First-principles data

## Mg2GeS3 [P21/c]
HSE06+D3 results
calculated smallest direct gap: 1.28 eV
volumetric mass density: 3.42 g/cm³
formation energy with respect to competing phases: 75 meV atom⁻¹

## Td-MoTe2
r2SCAN+rVV10 results
phonon mean free path at 50% cumulative lattice thermal conductivity at 300 K (BTE, r2SCAN): 59.6 nm
r2SCAN BTE 4ph share of heat-carrying phonon scattering at T = 300 K: 2.3 %

## ζ-Ti4N3
G₀W₀@r2SCAN results
τe at 2 eV (G₀W₀): 4.2 fs
G₀W₀ IMFP for 2 eV electrons: 0.9 nm
G₀W₀ IMFP for 5 eV electrons: 0.3 nm
quasihole lifetime at 2 eV from one-shot GW: 2.6 fs
G0W0 hole inelastic mean free path at 2 eV: 0.7 nm

## Zn3BeS4 [Pmn21]
DFT-r2SCAN results
average volume per atom: 18.2 Å^3/atom

## NaCuAl2Te4 [C2/m]
r2SCAN+rVV10 results
volumetric mass density: 4.51 g/cm³
formation energy with respect to competing phases: 70 meV atom⁻¹
crystal binding energy relative to isolated atoms: 3.38 eV atom⁻¹

## Ba2AgP [Fm-3m]
DFT-HSE06 results
magnetic moment: 0.00 Bohr magnetons per atom

## BaSn3 [P63/mmc]
DFT-r2SCAN results
average volume per atom: 32.3 Å^3/atom
measured: volume 30.93 Å³/atom (120 K, diffraction)

## YNiSi2 [Cmcm], spin-orbit: if heavy
DFT-r2SCAN results
r2SCAN resistivity of a square wire of width 8 nm at 300 K, including any spin-orbit correction: 28.6 uOhm cm

## Cs3CuO3 [P-1]
r2SCAN+U results
average volume per atom: 22.8 Å^3/atom

## CrF2 [Pbca]
DFT-HSE06 results
remark: without scattering by spins
lattice thermal conductivity along the a axis at 300 K from the Boltzmann transport equation with HSE06: 8.77 W/(m·K)
phononic thermal conductivity κph parallel to the crystallographic b axis at 300 K from the BTE at the HSE06 level: 1.49 W/(m·K)
BTE-predicted c-direction phonon thermal conductivity κph at 300 K in HSE06: 6.28 W/(m·K)
directionally averaged lattice thermal conductivity κL of the isotopically pure crystal at 300 K from the HSE06 phonon BTE: 5.53 W/(m·K)
κph at 300 K along the most thermally conductive direction, from the BTE at the HSE06 level: 8.77 W/(m·K)

## CuScS2 [P3m1], temperature: 300
Boltzmann equation in PET-MAD, on a structure that the potential relaxed and DFT didn't results
coherence (tunnelling) conductivity normalised to total κL at 300 K (BTE, MLIP force constants): 3.23 %
four-phonon scattering rate normalized to the total rate for heat-carrying phonons at 300 K (BTE with MLP force constants): 10.8 %
κ-weighted median phonon MFP (MLIP, BTE, 300 K): 46.5 nm
a-axis lattice thermal conductivity at 300 K (BTE, machine-learned potential): 4.81 W/(m·K)
b-axis lattice thermal conductivity at 300 K (machine-learned interatomic potential, phonon BTE): 4.81 W/(m·K)
lattice contribution to the c-axis thermal conductivity at 300 K from Boltzmann transport theory with a machine learning potential (MLP): 3.72 W/(m·K)

## CaO, temperature: 300
DFT-HSE06 results
κph at 300 K along the most thermally conductive direction, from the BTE at the HSE06 level: 25.44 W/(m·K)
directionally averaged lattice thermal conductivity κL of the isotopically pure crystal at 300 K from the HSE06 phonon BTE: 26.39 W/(m·K)
τ_4ph⁻¹/τ_tot⁻¹ for heat-carrying phonons at T = 300 K (HSE06, Boltzmann equation): 10.0 %
phonon mean-free-path at a normalised accumulated thermal conductivity of 0.5 at 300 K (Peierls–Boltzmann equation, HSE06): 32.2 nm
lattice thermal conductivity along the a axis at 300 K from the Boltzmann transport equation with HSE06: 25.44 W/(m·K)
phononic thermal conductivity κph parallel to the crystallographic b axis at 300 K from the BTE at the HSE06 level: 25.44 W/(m·K)
measured: thermal conductivity 14 W/(m K) (ceramic, pore-free)

## Ba2PtTiO6 [Fm-3m]
r2SCAN+U results
bulk modulus: 180 GPa

## As2TeSe2 [C2/m]
r2SCAN+rVV10 results
shear modulus G: 18 GPa
Young's modulus E: 45 GPa

## ZrWO4 [C2/m]
r2SCAN+U results
largest atomic magnetic moment: 0.96 μB
magnetisation μ0M: 0.00 T
energy advantage of parallel spin alignment over the best alternative arrangement: -5.6 meV per magnetic atom

## Si12C13P [I-4]
DFT-r2SCAN results
variation of reflectance R with polarisation at 633 nm: 0 points
⟨ε2^inter⟩ (λ = 800–2500 nm): 0.3
spectrally averaged (700–1350 nm) volume-normalised absorption of a small nanosphere in water: 19.5 μm² per μm³
spectrally averaged (400–700 nm) volume-normalised absorption of a small nanosphere in water: 2.1 μm² per μm³